Crystal; Symmetry; Theory; Average volume per atom [Å³ per atom]; lab value
matlockite-type BaFI; P4/nmm; PET-OMAD-S (machine-learned potential); 28.0; volume = 28.74 Å³/atom (diffraction)
mercuric fluoride; Fm-3m; DFT-HSE06; 14.4; volume = 14.17 Å³/atom (diffraction)